Simulation summary

[r²SCAN+rVV10] hexagonal Cs3PtI (P-6m2): volume = 45.8 Å³/atom
[r²SCAN] hexagonal Ge (P-6m2): volume = 23.0 Å³/atom [expt.: Ge (Fd-3m): volume = 22.63 Å³/atom (diffraction)]
[r²SCAN] rhombohedral Mg2Be2TiN4 (R-3m): volume = 8.6 Å³/atom
[PBE] rhombohedral UNb3B6 (R3m): volume = 10.9 Å³/atom
[r²SCAN] tetragonal CsLi2BP2 (I4/mmm): volume = 22.4 Å³/atom
[PBE] TiVCl6 (R-3): volume = 22.6 Å³/atom
[HSEsol] orthorhombic KSnBr3 (Pnma): volume = 31.7 Å³/atom
[r²SCAN] rhombohedral NaReN2 (R-3m): volume = 10.8 Å³/atom
[PBE] monoclinic Tm2Si2O7 (C2/m): volume = 12.9 Å³/atom [expt.: volume = 12.69 Å³/atom (293 K, diffraction)]
[r²SCAN+U] monoclinic Bi2CoFeO6 (P2_1/c): volume = 11.9 Å³/atom
[HSE06] monoclinic Fe2O(AsO4) (C2/c): volume = 12.0 Å³/atom
[r²SCAN+rVV10] trigonal KAu3Po2 (P-3m1): volume = 32.2 Å³/atom
[PBE] hexagonal IrBe2 (P6_3/mmc): volume = 9.9 Å³/atom
[r²SCAN+rVV10] tetragonal KCrIBr2 (P4/mbm): volume = 29.7 Å³/atom
[r²SCAN] SrEuNi4P4 (P4/mmm): volume = 15.8 Å³/atom
[PBE] rhombohedral LiSc2Al3 (R-3m): volume = 18.2 Å³/atom
[r²SCAN+U+rVV10] cubic RbCrCl3 (Pm-3m): volume = 24.3 Å³/atom
[r²SCAN] hexagonal Sc3Ir3Si2B (P-62m): volume = 14.7 Å³/atom
[PBE] cubic Rb3NaTe (Pm-3m): volume = 71.0 Å³/atom
[PBEsol] rhombohedral AuScO2 (R-3m): volume = 13.5 Å³/atom
[PBE] Heusler Ni2ZrGa (Fm-3m): volume = 14.3 Å³/atom [expt.: volume = 14.21 Å³/atom (diffraction)]
[r²SCAN] monoclinic K4V2O7 (C2): volume = 17.3 Å³/atom
[PBE] orthorhombic YGa (Cmcm): volume = 24.1 Å³/atom [expt.: volume = 23.79 Å³/atom (diffraction)]
[r²SCAN] BaPd4Ge4 (P4/mbm): volume = 20.0 Å³/atom